When rock-salt YSb (Fm3̄m) is calculated with RPBE, the computed bandgap energy is 0.00 eV.
We ran PET-OMat-S (machine-learned potential) on ErV (P6̄m2) (remark: doubtful: it relaxed to a cell whose proportions differ from the given one's by over 8%) and found that its mean atomic volume is 22.2 Å^3/atom.
We ran PBEsol on MoN (P6₃/mmc) (uniaxial [112̄0] strain of -0.8%) and found that its computed bandgap energy is 0.00 eV. In the lab, unstrained MoN (hexagonal, ordered, P63mc) shows a band gap of 0 eV (a metal, no gap).
We ran PBEsol on TlAlAs₂ (P4/mmm) (at p = 4.5 GPa) and found that its minimum optical phonon frequency ω_min at the Γ point (imaginary modes negative) is 60.25 cm^-1.
We ran PET-OMat-S (machine-learned potential) on Na₃CuI₄ (R3̄m) and found that its E_form is -1.00 eV atom⁻¹.
We ran PBEsol on KRbFBr (Pmmm) (at 3 GPa) and found that its d_max from K to its first coordination shell is 3.670 angstrom and its change in cell volume is -10.66 %.
When Ti₃NiSi₈ (Pm3̄m) is calculated with PBEsol, the DOS within ~0.4 eV of EF is 0.635 states/eV per atom.
We ran PBEsol on ordered GaP₀.₈As₀.₂ (R3m) (remark: without LO-TO splitting) and found that its top zone-centre optical mode is 379 cm^-1.
When monoclinic KO₃Cl (P2₁/m) is calculated with rSCAN, the conduction-band effective mass is 1.81 m0.
We ran LDA on Hf₅Zr₂N₇ (C2/m) and found that its DOS within ~0.4 eV of EF is 0.308 states/eV per atom.
We ran PBEsol on InScY4N6 (P-6m2) and found that its conduction-band effective mass is 0.28 m0.
When Pb₃Ge₅ (Pm) is calculated with PET-OMAD-S (machine-learned potential), the E_form is 0.19 eV atom⁻¹.
We ran PBE on SrBaHf₂O₆ (P4/mmm) and found that its computed bandgap energy is 3.75 eV.
When Zr₅Sn₃O (P6₃/mcm) is calculated with PBEsol, the DOS within ~0.4 eV of EF is 0.526 states/eV per atom.
We ran PBE on TaNi2 (I4/mmm) (at 6 GPa) and found that its mean atomic volume is 12.9 Å^3/atom. When TaNi2 (I4/mmm) at ambient pressure is measured, the volume is 13.23 Å³/atom (diffraction).
When MgSn5As4 (P-42m) is calculated with PBE, the E_form is 0.08 eV atom⁻¹.
When Cd2SSe (P3m1) (+0.75% uniaxial strain along [0001]) is calculated with Stillinger-Weber (force field), the E(ε) − E(0) is 0.448 meV atom⁻¹ and the applied uniaxial stress (σ > 0 for tension) is 0.734 GPa.
When AgSbS₂ (Pmmm) is calculated with PET-OMat-S (machine-learned potential), the mean atomic volume is 25.2 Å^3/atom. Experimentally, AgSbS2 (C2/c) has a volume of 23.17 Å³/atom (diffraction).
We ran PBE on RbNbF₃ (Pm3̄m) (under uniaxial strain of +2.4% in the [110] direction, other dimensions fixed) and found that its nearest-neighbor distance averaged over all atoms is 2.369 angstrom, its min. Rb–1NN distance is 3.080 angstrom and its d_max from Rb to its first coordination shell is 3.154 angstrom.
When NiSi (Pmmn) (biaxial ε∥ = +2.4%, (001) plane) is calculated with PW91, the DOS within ~0.2 eV of EF is 0.299 states/eV per atom, the mean magnitude of the group velocity on the Fermi surface is 5.608 10⁵ m/s, the E(ε) − E(0) is 12.97 meV atom⁻¹ and the mean in-plane stress σ∥ (positive = tensile) is 6.950 GPa.
We ran rev-vdW-DF2 on Si4C3Ge (P3m1) and found that its mean atomic volume is 13.4 Å^3/atom.
When Al₃Sb₂P (I4̄m2) is calculated with PBE, the E_form is -0.25 eV atom⁻¹.
We ran PBE+U on Zn₂SnSiO₆ (R3) and found that its conduction-band effective mass is 0.26 m0.
We ran r2SCAN on Pt₃NiGeSi₃ (Pm) (uniaxial [001] strain of +3%) and found that its lattice parameter along the a axis is 5.474 angstrom, its b is 3.520 angstrom, its c lattice constant is 6.152 angstrom, its mass per unit volume is 11.22 g/cm3, its nearest-neighbor distance averaged over all atoms is 2.410 angstrom and its min. Ge–1NN distance is 2.438 angstrom.